According to HSE06, the (100) face of In4GaAs5 (space group #82) (film 14.2 angstroms in thickness) has a calculated smallest direct gap of 1.330 eV. As measured, In0.8Ga0.2As (alloy, zinc blende, F-43m) has a band gap of 0.55 eV (film, 77 K, photoluminescence). According to HSE06, Cu4ZnCoPb2Se8 (space group Amm2) has a net magnetic moment μ of 0.15 μB per atom. At the r2SCAN level, P substituting for Mg in MgBi2O6 (space group P42/mnm) (1 in 4) shows a cell length a of 4.908 Å, a lattice constant c of 9.846 Å, a mean dopant-site bond length (CN = 6) of 1.959 Å and a relative change in mean atomic volume of 3.512 %. At the r2SCAN level, the Co_Ni defect in ScNi2Zn10 (space group #2) (1-in-4 replacement) shows a substitution energy of 0.75 eV. At the r2SCAN+D3(BJ) level, the Al_Zn defect in Cu2ZnSnO4 (space group #25) (1-in-4 replacement) shows a cell length a of 5.398 Å, a b of 10.88 Å, a lattice constant c of 4.082 Å, a mean dopant-site bond length (CN = 4) of 1.807 Å and a relative change in mean atomic volume of -0.602 %. At the rVV10 level, the P_Se defect in WMoS3Se (space group #164) (1-in-6 replacement) (remark: doubtful) shows a cell spin magnetic moment of 0.362 μ_B and a largest local spin magnetic moment μ_spin of 0.058 μ_B. According to HSE06, Ni3Pt5Si8Ge8 (space group #139) has a calculated band gap of 0.00 eV. At the HSE06+D3(BJ) level, the neutral Vac_S defect (next to 3 Zn) in a sheet of ZnIn2S4 (28-atom supercell) (remark: doubtful) shows a work function of 4.56 eV. At the r2SCAN+SOC level, the (110) face of TaPd2Zn (space group #123) (film 6.0 angstroms in thickness) shows a work function of 4.40 eV. According to HSE06, RbSnCl2I (space group #2) has a calculated largest eigenvalue gap in the neighborhood of the Fermi level of 2.681 eV and a calculated energy of the lowest unoccupied state relative to the highest occupied state of 2.681 eV. According to PBEsol, Sb substituting for S (site 3 of 7) in a sheet of W5S7Se3 (1 in 14) has a cell length a of 3.192 Å, a b of 27.54 Å, a thickness d from the bottommost to the topmost atom of 3.816 Å, a mean dopant-site bond length (CN = 3) of 2.778 Å and a change in the in-plane area per atom of 0.359 %. At the PBEsol level, the neutral Pt_Mo defect (site 4 of 5) in WMo8Pt3 (space group #10) (24-site supercell, all Δμ = 0 relative to the elemental phases) shows an E_f of -0.71 eV. According to LDA, the Cd_Ta defect in TaIrSi (space group #62) (1-in-8 replacement) has an average DOS within approximately ±0.4 eV of the Fermi level of 0.397 states/eV per atom. According to HSE06, the (110) face of Ti2TaGe (space group #123) (film 7.0 angstroms in thickness) has a calculated band gap of 0.00 eV. At the rev-vdW-DF2 level, a neutral Ge-on-Sn antisite in SnSi3C2Ge2 (space group Fmm2) (32-atom cell, from the pure elements) (remark: doubtful: it includes the strain energy of another functional's geometry) shows an E_f of -0.55 eV. According to HSE06, the (100) surface of NaMg2AlSe4 (space group I-42m) (9.4 Å film) has an electron affinity of 3.70 eV.